Computed values

| formula | space group | system | theory | remark | result | lab value |
|---|---|---|---|---|---|---|
| AcP | R-3m, rhombohedral | - | DFT-r2SCAN | - | mean atomic volume 31.5 Å^3/atom | - |
| Al2BeSiO6 | Cmcm, orthorhombic | (110) slab | DFT-r2SCAN | - | ionization potential (IP) 7.33 eV | - |
| Ga2SiO5 | Pnma, orthorhombic | - | DFT-r2SCAN | - | heat of formation -2.42 eV atom⁻¹ | - |
| CuV2O6 | Pbam | - | r²SCAN+U+rVV10 | - | crystal density 3.87 g/cm³; formation energy ΔEcp relative to the most competing phases 93 meV/atom | - |
| Sr4Cs2Te5 | P-3m1, trigonal | - | r²SCAN+rVV10 | - | computed minimum direct band gap 1.87 eV | - |
| scheelite VGdO4 | - | - | DFT-r2SCAN | - | bulk modulus B0 151 GPa | VGdO4 (I41/amd): bulk modulus 114.6 GPa (powder, ultrasonic measurements) |
| MgBaSbF | P4/nmm, tetragonal | - | HSE06 with spin-orbit coupling | - | offset of the lowest direct bandgap above the fundamental bandgap (HSE06 hybrid functional with spin–orbit interaction) 0.00 eV; HSE06 energy gap without minus with spin-orbit interaction 0.22 eV | - |
| NbRbB2O6 | Pc, monoclinic | - | DFT-r2SCAN | - | mean atomic volume 13.9 Å^3/atom | volume 13.71 Å³/atom (diffraction) |
| AcCsS2 | P63/mmc, hexagonal | - | DFT-r2SCAN | - | crystal density 5.00 g/cm³; formation energy ΔEcp relative to the most competing phases -132 meV/atom; atomization energy per atom 4.71 eV atom⁻¹ | - |
| Ag6BiO11C | Imm2, orthorhombic | - | r²SCAN+rVV10 | - | crystal density 7.05 g/cm³; formation energy ΔEcp relative to the most competing phases 28 meV/atom; atomization energy per atom 3.72 eV atom⁻¹; density of states at the Fermi level 0.48 per eV per atom | - |
| Sn2WO5 | P21/c | - | DFT-HSE06 | - | computed minimum direct band gap 2.90 eV; bandgap calculated with spin–orbit coupling (SOC) 2.84 eV | - |
| SmPd2Pb | Pmma | (001) surface | RPBE | on (001), nearest to Pb | RPBE dissociative adsorption energy of CH4 (adjacent fragments) 1.61 eV | - |